First-principles data

BEEF-vdW gives Sc2CAs [P63/mmc] a cell volume per atom of 16 Å³/atom.
GGA-PBEsol gives trigonal Sr3Ag2Cd2P4 [P-3m1, #164] a cell volume per atom of 23 Å³/atom.
As measured, ZnS (4-layer polytype, P63mc) has a volume of 19.81 Å³/atom (diffraction). GGA-PBEsol gives 18R-ZnS a cell volume per atom of 19 Å³/atom.
MS-B86bl gives TaMoPd2 [Cmmm] a cell volume per atom of 15 Å³/atom.